With GGA-PBE, we obtain for HfCo<sub>2</sub>Cu [P3m1, No. 156] a mean density of states in a window of roughly ±0.2 eV centred on E<sub>F</sub> of 0.882 states/eV per atom, a mean Fermi speed of 2.798 10⁵ m/s, a spin polarization ratio near the Fermi energy of -42.16 % and a largest local spin magnetic moment μ<sub>spin</sub> of 1.751 Bohr magnetons. With PET-OMAD-S (machine-learned potential), we obtain for SiGe [Imm2] (-1.5% biaxial strain in the (100) plane) a minimum optical phonon frequency ω<sub>min</sub> at the Γ point (imaginary modes negative) of 92.13 cm-1. Calculations on gallium(II) sulfide (GaS) [Fm-3m, No. 225] (in the GaSe lattice) with DFT-LDA yield a mean density of states in a window of roughly ±0.2 eV centred on E<sub>F</sub> of 0.473 states/eV per atom. With PET-OMat-S+D3(BJ) (machine-learned potential), we obtain for ordered BiTe<sub>0.5</sub>Se<sub>0.5</sub> [P3m1, No. 156] (+1% (0001) biaxial strain) an E(ε) − E(0) of 1.119 meV atom⁻¹ and a mean biaxial stress (tension positive) of 0.520 GPa. Calculations on Mn<sub>2</sub>Co<sub>2</sub>N [Cmmm, No. 65] with DFT-LDA yield a computed E<sub>gap</sub> of 0.0 eV. Calculations on a sheet of InTe (on the lattice of InSe) with RPBE yield a valence band maximum below the vacuum level of 4.9 eV. With rigid-ion Morse (force field), we obtain for tetragonal zirconium dioxide (remark: doubtful: this method may have relaxed the cell to another structure than the given one) a G<sub>Hill</sub> of 161.9 GPa, a VRH-averaged elastic modulus E of 412.3 GPa, an elastic constant C<sub>11</sub> of 506.8 GPa, an elastic constant C<sub>12</sub> of 284.6 GPa, an elastic constant C<sub>13</sub> of 118.3 GPa and an elastic constant C<sub>33</sub> of 673.1 GPa. As measured, it has a Young's modulus of 205 GPa (298 K, partially stabilised with 3 mol% Y2O3). As measured, ZrO2 (baddeleyite, P21/c) has a shear modulus of 97 GPa. With GGA-PBEsol, we obtain for an isolated sheet of chromium disulfide (CrS<sub>2</sub>) a minimum optical phonon frequency ω<sub>min</sub> at the Γ point (imaginary modes negative) of 270.1 cm-1. With PBE+D3(BJ), we obtain for cinnabar (HgS) [P3221] a cell volume per atom of 24 Å3/atom. In the lab, it shows a volume of 23.55 Å³/atom (diffraction). Calculations on Ca<sub>2</sub>ZrVS<sub>6</sub> [P-3m1, No. 164] with SevenNet-l3i5 (machine-learned potential) yield a ΔH<sub>f</sub> of -1.3 eV atom⁻¹. With GGA-PBEsol, we obtain for Hf<sub>2</sub>SnSiO<sub>8</sub> [Imm2, No. 44] (remark: doubtful: it includes the strain energy of another functional's geometry) an energy relative to the ordered Cmm2 structure of -10.99 meV atom⁻¹. Calculations on a sheet of WMoTe4 with GGA-PBE yield a workfunction of 4.4 eV. Calculations on copper metasilicate (CuSiO<sub>3</sub>) [Ibam, No. 72] with MACE-MPA-0+D3(BJ) (machine-learned potential) yield a cell volume per atom of 12 Å3/atom. In the lab, CuSiO3 (R-3) shows a volume of 15.50 Å³/atom (diffraction). Calculations on CdPbH3F3 [Pmmm, No. 47] with GGA-PBEsol yield a cell volume per atom of 18 Å3/atom. With r²SCAN, we obtain for B-Ta2O5 [C2/c] (+1.5% biaxial strain in the (010) plane) an orientationally averaged effective hole mass (harmonic average) of 2.744 m_e, an E(ε) − E(0) of 4.392 meV atom⁻¹ and a mean biaxial stress (tension positive) of 4.160 GPa. With HSE03, we obtain for SbNbC<sub>2</sub> [R3m, No. 160] a computed minimum direct energy gap of 1.591 eV.